W2NiCuAl4 [Pmmm] by HSE → mean density of states in a window of roughly ±0.4 eV centred on EF 0.351 states/eV per atom
KZnAs [P-6m2], S_As center, substituted fraction x = 1/12 by r2SCAN+rVV10 (remark: doubtful) → ΔE_sub -0.33 eV
W4IrCuAl10 [P4/mmm], neutral Ir-on-W antisite (site 1 of 3), 32-atom cell by GGA-PBEsol → mean density of states in a window of roughly ±0.4 eV centred on EF 0.448 states/eV per atom
Mg6S5Se [C2/m] by HSE → minimum distance between any two atoms 2.562 Å
Sc5GeTe4 [I4/m], (100) surface plane, 4.6 Å thick by HSE → calculated energy gap 0.00 eV
Fe3Ga2 [R-3m] by PBEsol+SOC → net magnetic moment μ 1.23 μ_B/atom
InGa2As2Sb [I-4m2], (100) surface plane, 6.3 Å thick by SevenNet-l3i5 (machine-learned potential) → specific surface energy 0.47 J/m²
Sc12TiAl3 [P4/mmm], La_Sc center (site 1 of 5), substituted fraction x = 1/24 by r2SCAN+SOC (remark: doubtful: it includes the strain energy of another functional's geometry) → ΔE_sub 0.30 eV
MgCN2 [P63/mmc], (11-20) surface, 6.5 Å film by HSEsol → electron affinity 1.71 eV
HgZn2S3 [P21], (110) surface, 11.4 Å film by r²SCAN → ionization potential 6.20 eV
HgZn4Te5 [I-4m2], Bi_Te center (site 1 of 3), substituted fraction x = 1/25 by r²SCAN → calculated widest DOS gap near the Fermi level EF 1.011 eV, calculated occupied-unoccupied gap 0.000 eV
SnAl2O4 [Ama2], neutral Sn-on-Al antisite, 42-atom cell by r2SCAN+rVV10 → total magnetization of the cell 1 Bohr magnetons, largest atomic spin magnetic moment 0.173 Bohr magnetons
Fe2Co5Ni5 [C2/m] by optPBE-vdW → mean density of states in a window of roughly ±0.4 eV centred on EF 1.071 states/eV per atom, DOS spin polarization near EF -59.78 %, largest atomic spin magnetic moment 2.664 Bohr magnetons
Hf2ZrSnO8 [P-42m] by r²SCAN → volume per atom 11.0 Å³/atom
CaMg2Y3 [P4/mmm], Cd substituting for Mg, 1 in 8 by HSE (remark: doubtful: it includes the strain energy of another functional's geometry) → ΔE_sub -0.50 eV
SnH2F2 [P21], two-dimensional crystal, N = 2 layers by r2SCAN-L → electron affinity 1.85 eV
BaAuZnIn [R3m] by PET-MAD-S 1.6 (machine-learned potential) → enthalpy of formation -0.53 eV atom⁻¹
AgHg2GaSe4 [I-42m], Va_Hg^{0} center, 32-atom supercell, elemental reference states by BEEF-vdW (remark: doubtful: it includes the strain energy of another functional's geometry) → energy of formation 0.91 eV
YPd2Ga, (100) surface slab, thickness of about 7 Å, with substitution of the outermost Ga by Si by HSE → calculated energy gap 0.00 eV
zinc-blende ZnTe, S_Te center, with 3.7% sulfur by DD-RSH-CAM → calculated widest DOS gap near the Fermi level EF 2.341 eV, calculated occupied-unoccupied gap 2.341 eV; vs experiment: undoped ZnTe (cubic, F-43m): band gap = 2.28 eV (300 K, direct)
Pd3Ni [I4/mmm], Mn substituting for Ni, 1 in 8 by GGA-PBEsol → mean density of states in a window of roughly ±0.4 eV centred on EF 1.489 states/eV per atom, DOS spin polarization near EF -33.50 %, total magnetization of the cell 15.76 Bohr magnetons, largest atomic spin magnetic moment 3.785 Bohr magnetons
Cs2AgAuBr5Cl [Fmm2] by r²SCAN → mean shortest distance from Br to any other atom 2.499 Å
PbSi4O9 [P-6c2] by MACE-MPA-0 (machine-learned potential) → volume per atom 12.4 Å³/atom
Co [Fm-3m] by r²SCAN → mean density of states in a window of roughly ±0.4 eV centred on EF 0.756 states/eV per atom, DOS spin polarization near EF -62.51 %, largest atomic spin magnetic moment 1.851 Bohr magnetons; vs experiment: Co (cubic close-packed (fcc), nanocrystalline, Fm-3m): ordered moment = 1.8 μB (film, 21.6 nm, for Co, 300 K, SQUID magnetometry)